Calculated properties

[r2SCAN+D3(BJ)] cadmium chloride (CdCl₂) (R3̄m): enthalpy of formation = -1.38 eV per atom; vs measured: formation enthalpy -391.5 kJ/mol (C19, 298.15 K)
[DFT-PBEsol] germanium nitride (Ge₃N₄) (I4̄3d), N-site C, on 1 of 16 sublattice sites: substitution energy E_sub = 2.52 eV
[DFT-PBE] Ta₆C₂N (P312), C-site Se (site 1 of 2), on 1 of 6 sublattice sites: average DOS within approximately ±0.4 eV of the Fermi level = 0.359 states/eV per atom
[MACE-MPA-0 (machine-learned potential)] Ba₂PdO₃ (Immm), neutral Pd vacancy, 30-site supercell, all Δμ = 0 relative to the elemental phases: ΔEf = 1.09 eV
[DFT-PBE] WMoO₆ (P4mm), neutral Mo antisite on the W site, 32-site supercell, all Δμ = 0 relative to the elemental phases: ΔEf = 0.82 eV
[PET-OMat-S (machine-learned potential)] Au2Cu3 (C2/m): mean atomic volume = 14.4 A^3/atom
[WC] hexagonal close-packed platinum: calculated energy gap = 0.00 eV; vs measured: Pt (Fm-3m): band gap 0 eV (a metal, no gap)
[DFT-PBEsol] Cd3SSe2 (I-4m2): calculated largest spacing between adjacent energy levels near the Fermi level = 0.575 eV, calculated ε(lowest unoccupied) − ε(highest occupied) = 0.575 eV
[r2SCAN+SOC] Mo (Im-3m), (110) surface, 11.2 Å film: workfunction = 4.51 eV; vs measured: work function 4.95 eV ((110) face)
[DFT-PBEsol] BeVMn (010) surface (Ama2), t_film = 7.7 Å (remark: doubtful): average DOS within approximately ±0.2 eV of the Fermi level = 0.929 states/eV per atom
[DFT-PBEsol] NiBi₂ (001) surface (C2/m), t_film = 10.9 Å: average DOS within approximately ±0.2 eV of the Fermi level = 0.518 states/eV per atom
[PET-OMat-S (machine-learned potential)] In₃PAs₂ (112̄0) surface (P3m1), t_film = 4.3 Å: surface energy γ = 0.39 J/m²
[PBE+D3] zincblende tin carbide (110) surface, 5.3 Å thick hydrogen-passivated film: E_vac − E_CBM = 2.35 eV
[rev-vdW-DF2] α-SnS (Pnma), Ga substituting for Sn, 12.5% Ga (remark: doubtful): total spin moment ms of the cell = 0.125 μ_B, largest local spin magnetic moment μ_spin = 0.033 μ_B
[DFT-PBEsol] zinc metastannate (ZnSnO₃) (C2/m): calculated largest spacing between adjacent energy levels near the Fermi level = 1.660 eV, calculated ε(lowest unoccupied) − ε(highest occupied) = 1.660 eV; vs measured: ZnSnO3 (phase not stated): band gap 3.5 eV (1e+20 carriers per cm³)
[DFT-PBEsol] L21 CrCo₂Si (110) surface, t_film = 7.9 Å: average nearest-neighbor distance = 2.327 Å, film thickness t from the outermost nuclear positions = 6.147 Å, shortest nearest-neighbor distance = 2.238 Å
[DFT-PBE] SnSTe (F-43m), (001) surface, 16.9 Å film: workfunction = 5.18 eV
[DFT-PBE] ScHfRu₂ (110) surface (P4/mmm), t_film = 6.8 Å: workfunction = 4.35 eV
[MACE-MPA-0 (machine-learned potential)] rock-salt ZnO (Fm-3m), (001) surface, 10.7 Å film: surface energy γ = 0.67 J/m²
[DFT-PBEsol] PtSSe (P3m1), freestanding sheet, number of layers: 3 (remark: doubtful): E_vac − E_CBM = 4.42 eV
[HSE06+D4] Mg₃Zn₂O₅ (100) surface (C2/m), t_film = 12.9 Å: ionisation energy = 5.40 eV
[PBEsol+D3] Ga₃PSb₂ (100) surface (I4̄m2), t_film = 8.5 Å: ionisation energy = 4.61 eV
[HSE06@PBE] MgZnO₂ (010) surface (Pmc2₁), t_film = 16.8 Å: ionisation energy = 6.67 eV
[MACE-MPA-0+D3(BJ) (machine-learned potential)] 1T-HfS2 (P-3m1), neutral S interstitial, under -3% of biaxial strain in the (0001) plane, 27-atom cell, Hf-rich: ΔEf = 4.15 eV